Computed values

When Y4Co3TiO14 [R-3m] is calculated with r2SCAN+U, the shear modulus is 106 GPa and the Young's modulus is 271 GPa.

We ran DFT-r2SCAN on hexagonal Ge2Mn2TaTi [P-62m] and found that its shear modulus is 85 GPa and its Young's modulus is 212 GPa.

We ran DFT-r2SCAN on ScPd2Ge [Fm-3m] and found that its shear modulus is 12.5 GPa and its Young's modulus is 36.6 GPa.

When monoclinic Cr2O9S2 [C2/c] is calculated with r2SCAN+U, the shear modulus is 47 GPa and the Young's modulus is 117 GPa.

When Ni4GeAs [Pnma] is calculated with DFT-r2SCAN, the shear modulus is 38 GPa and the Young's modulus is 107 GPa.

We ran DFT-PBEsol on cubic InNbV2 [Fm-3m] and found that its shear modulus is 52 GPa and its Young's modulus is 140 GPa.

We ran DFT-r2SCAN on tetragonal MgN4OSc4 [I4/m] and found that its shear modulus is 152 GPa and its Young's modulus is 364 GPa.

We ran DFT-r2SCAN on monoclinic N27Sc10Ti13 [Cm] and found that its shear modulus is 146 GPa and its Young's modulus is 350 GPa.

When cubic CFe2Mo3 [P4132] is calculated with DFT-r2SCAN, the shear modulus is 82 GPa and the Young's modulus is 222 GPa.

We ran r2SCAN+rVV10 on cubic Sb4Sn3 [P-43m] and found that its shear modulus is 18 GPa and its Young's modulus is 47 GPa.

As measured, N4Zr3 (Pnma) has a Young's modulus of 171.5 GPa (film, mean of five paired hardness and modulus readings). When rhombohedral N4Zr3 [R-3m] is calculated with DFT-r2SCAN, the shear modulus is 77.3 GPa and the Young's modulus is 207 GPa.

When tetragonal O18Pb5SnTi6 [P4mm] is calculated with r2SCAN+rVV10, the shear modulus is 47.1 GPa and the Young's modulus is 119 GPa.